{"formula": "InPdEu", "sg": "P6̄2m", "xc": "r2SCAN", "atomic volume [Å^3/atom]": 24, "experiment": "InPdEu (Pnma): volume = 23.71 Å³/atom (diffraction)"}
{"formula": "Au₂Nb₂Ta", "sg": "I4/mmm", "xc": "r2SCAN", "atomic volume [Å^3/atom]": 18}
{"formula": "Co₇W", "sg": "P6̄m2", "xc": "r2SCAN", "atomic volume [Å^3/atom]": 11}
{"formula": "PtCuY₂Ba₂O₈", "sg": "Pnma", "xc": "r2SCAN+U", "atomic volume [Å^3/atom]": 14, "experiment": "volume = 13.83 Å³/atom (diffraction)"}
{"formula": "Sr₆AuC₂N₇", "sg": "P2₁2₁2", "xc": "r2SCAN", "atomic volume [Å^3/atom]": 18}
{"formula": "AlAu₂Cu₂MgSc₂", "sg": "P4̄m2", "xc": "r2SCAN", "atomic volume [Å^3/atom]": 17}
{"formula": "K2PuSbS4", "sg": "P2/m", "xc": "r2SCAN+rVV10", "atomic volume [Å^3/atom]": 26}
{"formula": "Cu₄Y₃La", "sg": "P4/mmm", "xc": "r2SCAN", "atomic volume [Å^3/atom]": 22}
{"formula": "NiEuAtO₆", "sg": "P312", "xc": "r2SCAN+U", "atomic volume [Å^3/atom]": 13}
{"formula": "Ga₂In₅", "sg": "P1̄", "xc": "r2SCAN", "atomic volume [Å^3/atom]": 25}
{"formula": "NaK₂H₂Cl", "sg": "P4/mmm", "xc": "r2SCAN", "atomic volume [Å^3/atom]": 21}
{"formula": "ZnPtRhMn", "sg": "F4̄3m", "xc": "r2SCAN", "atomic volume [Å^3/atom]": 14}
{"formula": "Fe₄Cs₇F₁₅", "sg": "P2₁/c", "xc": "r2SCAN+U", "atomic volume [Å^3/atom]": 20, "experiment": "volume = 19.86 Å³/atom (diffraction)"}
{"formula": "GeSb₄Te₆S", "sg": "P3̄m1", "xc": "r2SCAN+rVV10", "atomic volume [Å^3/atom]": 30}
{"formula": "NiSeO₂", "sg": "P1", "xc": "r2SCAN+U", "atomic volume [Å^3/atom]": 15}
{"formula": "PbHgNa₂", "sg": "F4̄3m", "xc": "r2SCAN", "atomic volume [Å^3/atom]": 25}
{"formula": "TaCrPd6", "sg": "P4/mmm", "xc": "r2SCAN", "atomic volume [Å^3/atom]": 15}
{"formula": "Rb3LiMn2Br9", "sg": "P-3m1", "xc": "r2SCAN+U+rVV10", "atomic volume [Å^3/atom]": 29}
{"formula": "Rb4YAc3Se8", "sg": "R-3m", "xc": "r2SCAN+rVV10", "atomic volume [Å^3/atom]": 34}
{"formula": "Fe5Si3", "sg": "Pbam", "xc": "r2SCAN", "atomic volume [Å^3/atom]": 11, "experiment": "Fe5Si3 (P63/mcm): volume = 11.58 Å³/atom (diffraction)"}
{"formula": "CaYAu4Zn2", "sg": "P4/mmm", "xc": "r2SCAN", "atomic volume [Å^3/atom]": 20}
{"formula": "C₂₀H₂₄F₆N₆O₂Si", "sg": "P1̄", "xc": "r2SCAN+rVV10", "atomic volume [Å^3/atom]": 9}
{"formula": "CrTl₄I₆", "sg": "P4/mnc", "xc": "r2SCAN+U+rVV10", "atomic volume [Å^3/atom]": 36, "experiment": "CrTl4I6 (Cccm): volume = 35.57 Å³/atom (diffraction)"}
{"formula": "ZnAuAg₂", "sg": "P4/mmm", "xc": "r2SCAN", "atomic volume [Å^3/atom]": 17}
{"formula": "CuSnS₂O₈", "sg": "P1̄", "xc": "r2SCAN+U", "atomic volume [Å^3/atom]": 12}
{"formula": "V2MoAu", "sg": "P4/nmm", "xc": "r2SCAN", "atomic volume [Å^3/atom]": 15}
{"formula": "Ti4NiZn", "sg": "P4/mmm", "xc": "r2SCAN", "atomic volume [Å^3/atom]": 15}
{"formula": "Ga₂Zn₅Ag₄", "sg": "C2/m", "xc": "r2SCAN", "atomic volume [Å^3/atom]": 16}
{"formula": "Fe3Ge2", "sg": "P-6m2", "xc": "r2SCAN", "atomic volume [Å^3/atom]": 14}
{"formula": "AuCaSb", "sg": "P6₃mc", "xc": "r2SCAN", "atomic volume [Å^3/atom]": 25, "experiment": "AuCaSb (P63/mmc): volume = 23.85 Å³/atom (diffraction)"}
{"formula": "La₈Sb₄AsSe₃", "sg": "R3̄m", "xc": "r2SCAN+rVV10", "atomic volume [Å^3/atom]": 32}
{"formula": "CuPt₆Ni₈", "sg": "P1̄", "xc": "r2SCAN", "atomic volume [Å^3/atom]": 13}